crystal, symmetry, case, measured, method, remark, result
rock-salt NaCl, Fm-3m, "(110) surface, 10.1 Å film", NaCl (Fm-3m): ionisation energy 8.54 eV (photoelectric threshold), PBE0@PBE, -, ionization energy 7.67 eV
Fe2PtPd, I4/mmm, -, -, PET-OMat-S (machine-learned potential), -, elastic constant C44 169.9 GPa; Poisson's ratio (Hill average) -0.094; longitudinal speed of sound in a polycrystal 4.207 km/s; transverse speed of sound in a polycrystal 3.100 km/s; elastic Debye temperature 422.2 K
NiAs-type chromium(II) telluride, -, "(11-20) slab, 4.0 Å film", -, DFT-PBEsol, doubtful, density of states within about 0.4 eV of the Fermi level 0.814 states/eV per atom; spin polarisation near the Fermi level 60.90 %
LaY3N4, Pm-3m, -, -, PET-OMat-S (machine-learned potential), -, volume 15.8 Å³/atom
ordered Hf0.5Ti0.5O2, P2/c, -, "HfTiO4 (orthorhombic alpha-PbO2 type, disordered, Pbcn): formation enthalpy -2034 kJ/mol (powder, 298 K, oxide-melt solution calorimetry with tabulated oxide enthalpies)", MACE-MPA-0 (machine-learned potential), -, formation energy -3.46 eV/atom
Mg3ZnS3O, Amm2, -, -, DFT-PBEsol, -, mean electron effective mass 0.26 m_e
CdHgSeTe, Pmm2, "chlorine on the tellurium site (Cl_{Te}), 25% Cl", -, DFT-PBE, -, lattice constant a 4.528 Å; lattice constant b 4.584 Å; lattice constant c 6.553 Å; mean distance from the doped site to its 4 nearest neighbours 3.088 Å; change in volume per atom 1.855 %
BaSnGe2, Cmcm, "(001) slab, 10.4 Å film", -, revPBE+D3(BJ), -, density of states at the Fermi level 0.179 states/eV per atom
MgCdO2, P-4m2, "Cu substituting for Mg, 1 in 8", -, DFT-PBEsol, -, lattice constant a 3.424 Å; lattice constant c 4.731 Å; mean distance from the doped site to its 4 nearest neighbours 1.979 Å; change in volume per atom -0.466 %
PTaC2, P3m1, "sheet, 1 layer", -, PBE+D3(BJ), -, cleavage energy 0.47 J/m2
InAl2As2Sb, Imm2, "(010) slab, 8.5 Å film", -, r2SCAN+D3(BJ), -, ionization energy 4.89 eV
Hf3C2N, Immm, -, -, PET-OMAD-S (machine-learned potential), -, lowest optical phonon at the zone centre (negative if imaginary) 137.9 cm⁻¹
GaAlNP, Pmm2, -, -, DFT-PBEsol, -, formation energy -0.52 eV/atom
SbPO4 (antimony orthophosphate), -, 2D sheet, -, HSE06@PBE, -, electron affinity 1.72 eV
Ga2AlP2As, I-4m2, -, -, CHGNet 0.3.0 (machine-learned potential), -, volume 21.7 Å³/atom
Ni, Fm-3m, "(111) surface, 8.1 Å film", "Ni (Fm-3m): mean surface energy 1.94 J/m² (at melting point, in vacuum, zero creep)", EAM (force field), -, surface energy 1.79 J/m2
CsRbSiBrI5, Imm2, "(010) surface, 7.9 Å film", -, DFT-PBEsol, -, ionization energy 5.64 eV
Pt2Pd3, Immm, -, -, EAM (force field), -, lowest optical phonon at the zone centre (negative if imaginary) 67.01 cm⁻¹
In4Te2SeS, P3m1, "neutral vacant indium site (Va_{In}) (site 1 of 4), 32-atom cell", -, PBE+D3(BJ), -, mean outward shift of the defect site's first shell of neighbours 0.249 Å; largest shift of a host atom 1.240 Å
Hg2TeO4, P2/c, -, -, HSE06@PBE, -, theoretical band gap 1.28 eV
ordered W0.5Mo0.5N, Pmm2, "neutral vacant nitrogen site (Va_{N}) (next to 2 Mo and 4 W), 32-atom cell", -, DFT-PBEsol, -, density of states within about 0.4 eV of the Fermi level 0.468 states/eV per atom
WGeSi, I4mm, -, -, optB86b-vdW, doubtful: it includes the strain energy of another functional's geometry, formation energy -0.11 eV/atom
CuSbS2, Pmn21, -, CuSbS2 (Pnma): volume 20.69 Å³/atom (diffraction), PET-MAD-S 1.6 (machine-learned potential), doubtful: it relaxed to a cell whose proportions differ from the given one's by over 8%, volume 22.6 Å³/atom
Zn5SSe3Te, Imm2, "(010) slab, 6.0 Å film", -, DFT-PBEsol, -, surface energy 0.43 J/m2